- InB$_{5}$As$_{6}$ (Amm2), at a pressure of 6 GPa: GFN1-xTB (tight binding) (remark: doubtful: it relaxed to a cell whose proportions differ from the given one's by over 8%) calculated energy gap 0.00 eV
- VPtTe$_{4}$ (C2/m), -0.75% [001] uniaxial strain: PBE+D3(BJ) average volume per atom 24.5 Å3/atom
- Si2CGe (P3m1), at 2 GPa: GFN1-xTB (tight binding) average DOS within approximately ±0.2 eV of the Fermi level 0.054 states/eV per atom
- hexagonal zinc selenide: PBE average volume per atom 24.3 Å3/atom; vs lab value: volume 22.39 Å³/atom (diffraction)